Computed values

Sc4ZrN4 (space group I4/m)
functional: DFT (PBEsol)
atomic volume: 13 Å³ per atom

fergusonite YNbO4 (space group C2/c)
functional: HSE06 hybrid DFT
calculated minimum direct band gap: 5.45 eV
crystallographic density D<sub>x</sub>: 5.56 g/cc
energy relative to the most stable decomposition products: -99 meV per atom
measured: band gap 4.55 eV (monoclinic fergusonite, powder, UV-vis diffuse reflectance), density 5.52 g/cm³

Mg<sub>2</sub>ZnSeS<sub>2</sub> (space group Cmc2<sub>1</sub>), (310) face
functional: r2SCAN meta-GGA
E<sub>surf</sub>: 0.5 J m⁻²

Sr<sub>4</sub>CaCl<sub>10</sub> (space group R-3m)
functional: HSE06 hybrid DFT
calculated minimum direct band gap: 6.66 eV
calculated energy gap including spin-orbit interaction: 6.47 eV
crystallographic density D<sub>x</sub>: 2.95 g/cc
energy relative to the most stable decomposition products: 13 meV per atom

YAG (Y3Al5O12) (space group Ia-3d)
functional: an estimate of Ce³⁺'s light (r2SCAN+U ΔSCF and a learned potential's force constants)
estimated Ce³⁺ Stokes shift: 0.27 eV
estimated spectral width of each of the two luminescence bands of trivalent cerium at 300 K: 225 meV

NaCuZnGa<sub>3</sub> (space group C2/m)
functional: r2SCAN meta-GGA
ΔE<sub>f</sub>: -0.1 eV/atom

rock-salt scandium arsenide (space group Fm-3m)
functional: r2SCAN+rVV10
net magnetic moment μ: 0.0 Bohr magnetons per atom

Ge<sub>2</sub>N<sub>3</sub>H (space group Cmc2<sub>1</sub>), (110) face
functional: r2SCAN meta-GGA
E<sub>surf</sub>: 1.4 J m⁻²